Computed values

GGA-PBEsol predicts that HfTiGeSi3 (C2) has an E_form of -0.58 eV atom⁻¹.
r²SCAN gives P substituting for C in HfZr2CN2 (P-3m1) (1 in 4) an energy of substitution of 1.47 eV.
GGA-PBE predicts that a 2D sheet of WZrS3Se (remark: doubtful) has a work function of 5.73 eV.
GGA-PBE predicts that PtTe2 (C2/m) has a calculated band gap of 0.00 eV. As measured, PtTe2 (layered 1T, P-3m1) has a band gap of 0.5 eV (monolayer, scanning tunneling spectroscopy).
GGA-PBE gives Fe4Co6AlGa (I4/mmm) a volume per atom of 11.6 Å3/atom.
PBE+D3(BJ) gives a thin (001)-oriented layer of KI (approximately 10 Å thick, with Na on the outermost K sites) an IP of 6.14 eV.
LDA predicts that the (11-20) ZrTiN2 surface (P-6m2) (6.2 Å slab) has a density of states within about 0.2 eV of the Fermi energy of 0.568 states/eV per atom.
r²SCAN gives a 2D sheet of Cr2ICl2Br3 an average nearest-neighbor distance of 2.460 Å, a vertical distance between the top and bottom atoms of 3.129 Å, a unit-cell parameter a of 6.231 Å, a b lattice parameter of 11.21 Å, a mean bond length at the Cl site for 2-fold coordination of 2.367 Å and a mean bond length at the I site for 2-fold coordination of 2.706 Å.
GGA-PBE gives the (100) Sc5InN6 surface (C2/m) (13.7 Å slab) an electron affinity of 3.54 eV.
HSE06@PBE gives Ge3Si3N8 (Pm) a calculated band gap of 4.81 eV.
GGA-PBE predicts that a 2D sheet of Ga2SSe (remark: doubtful) has an IP of 6.18 eV.
PET-MAD-S 1.6 (machine-learned potential) predicts that CsBiRe2O8 (P-3m1) has a volume per atom of 22.6 Å3/atom.
r2SCAN+rVV10 predicts that the (11-20) PbSnSSe surface (R3m) (6.4 Å slab) has an electron affinity of 3.96 eV.
rev-vdW-DF2 predicts that a 2D sheet of PbBrI (R3m) (3L) has a cleaving energy of 0.20 J/m2.
GGA-PBEsol predicts that the (11-20) InAlN2 surface (P3m1) (5.0 Å slab) has a calculated band gap of 0.73 eV. In the lab, Al0.5In0.5N (alloy, wurtzite, P63mc) shows an optical gap of 2.56 eV (film, sputtered on sapphire, degenerate n-type 10^20-10^21 cm-3, Burstein-Moss shifted).
r²SCAN predicts that an In substitutional on Ag (In_Ag) in γ-CuTi-type TiAg (with 25% indium) has a unit-cell parameter a of 2.952 Å, a length of lattice vector c of 8.107 Å, an average distance from the impurity site to the 12 nearest atoms of 2.964 Å and a change in cell volume per atom of 3.076 %.